Simulation summary

Formula & Symmetry & Case & experiment & Functional & Volume [Å³/atom] \\
\hline
4H-ZnSe & P6$_{3}$mc, #186 & - & ZnSe (F-43m): volume 22.55 Å³/atom (diffraction) & PBE & 23.6 \\
1T-Li$_{2}$MnO$_{2}$ & - & +0.5% uniaxial strain along [0001] & unstrained Li2MnO2 (P-3m1): volume 9.38 Å³/atom (diffraction) & rigid-ion Morse (force field) & 9.3 \\
Y$_{3}$Ga$_{2}$Al$_{3}$N$_{8}$ & Pm, #6 & - & - & MACE-MPA-0 (machine-learned potential) & 13.5 \\
SiO$_{2}$ & Fddd, #70 & - & SiO2 (P3221): volume 12.58 Å³/atom (298 K, diffraction) & PBE & 14.0 \\
Pb2ZrTiO6 & I4mm & - & - & PBE & 14.1 \\
BaRuBi$_{2}$ & I4/mmm, #139 & - & - & PBE & 31.4 \\
PbPdO$_{2}$ & Imma, #74 & - & volume 15.05 Å³/atom (diffraction) & PBEsol & 14.9 \\
CoAl$_{3}$ & Pm-3m, #221 & - & - & MEAM (force field) & 13.8 \\
TaMo$_{4}$ & Fmmm, #69 & - & - & WC & 15.9 \\
Ca2N & R-3m & - & volume 24.02 Å³/atom (298 K, diffraction) & PBE & 24.1 \\
Al$_{4}$PAs$_{3}$ & P3m1, #156 & - & - & PET-OMat-S (machine-learned potential) & 22.8 \\
Pb$_{2}$ZrHfO$_{6}$ & P4mm, #99 & - & - & RPBE & 15.1 \\
AlN & P63/mmc & started as P63/mmc & AlN (P63mc): volume 10.43 Å³/atom (diffraction) & RPBE & 9.1 \\
Al$_{2}$O$_{2}$Se & I4/mmm, #139 & - & - & PBEsol & 12.3 \\
La3Sn & Pm-3m & - & volume 33.65 Å³/atom (diffraction) & PBE+D3(BJ) & 30.5 \\
SnGe$_{2}$SiO$_{8}$ & Pm, #6 & -3% uniaxial strain along [010] & - & MACE-MPA-0 (machine-learned potential) & 9.9 \\